GGA-PBEsol gives stannite-type Cu₂MnSnS₄ a DOS within ~0.2 eV of EF of 0.163 states/eV per atom, a spin polarisation near the Fermi level of 26.69 % and a highest spin moment of any atom of 3.769 μB. In experiments on it, the ordered moment is 4.28 μB (single crystal, for Mn, 2 K, single-crystal neutron diffraction).
GGA-PBE predicts that ordered GaP₀.₅Sb₀.₅ [P3m1] ((0001)-plane biaxial strain: +2%) has a DOS within ~0.2 eV of EF of 0.065 states/eV per atom, an E_strain of 7.488 meV atom⁻¹ and an average of the two in-plane principal stresses (tension taken as positive) of 2.391 GPa.
PBE+D3(BJ) gives GaB₃N₂P₂ [P3m1] a DOS within ~0.2 eV of EF of 0.214 states/eV per atom.
PW91 predicts that NiAs-type NiTe [P63/mmc] (-1.5% biaxial strain in the (0001) plane, other dimensions held) has a DOS within ~0.2 eV of EF of 0.608 states/eV per atom, an E_strain of 6.886 meV atom⁻¹ and an average of the two in-plane principal stresses (tension taken as positive) of -3.954 GPa.
GGA-PBE predicts that Al₃Sn [P6₃/mmc] has a DOS within ~0.2 eV of EF of 0.514 states/eV per atom.
r²SCAN gives Cu₂PF [P-4m2] a DOS within ~0.2 eV of EF of 0.218 states/eV per atom and a Fermi-surface average of vF of 7.272 10⁵ m/s.
r²SCAN predicts that SrHf₅ [P2/m] (uniaxially strained by +1.5% along [010]) has a DOS within ~0.2 eV of EF of 1.138 states/eV per atom, an E_strain of 1.845 meV atom⁻¹ and a uniaxial stress σ (positive in tension) of 1.716 GPa.
vdW-DF-C09 predicts that ordered Ta₀.₅Nb₀.₅N [P-6m2] (at the lattice parameters of TaNbC₂) (remark: doubtful) has a DOS within ~0.2 eV of EF of 0.089 states/eV per atom.
SCAN gives Mo₂TiN₃ [P-3m1] (at 1.5 gigapascals) a DOS within ~0.2 eV of EF of 0.458 states/eV per atom.
GGA-PBE predicts that B2 PdIn has a DOS within ~0.2 eV of EF of 0.389 states/eV per atom and a Fermi-surface average of vF of 9.165 10⁵ m/s.
vdW-DF-cx predicts that Nb₃Zn [Pmm2] has a DOS within ~0.2 eV of EF of 0.948 states/eV per atom.
GGA-PBEsol gives CrFeCoCd [F-43m] (remark: doubtful) a DOS within ~0.2 eV of EF of 1.149 states/eV per atom and a spin polarisation near the Fermi level of 38.11 %.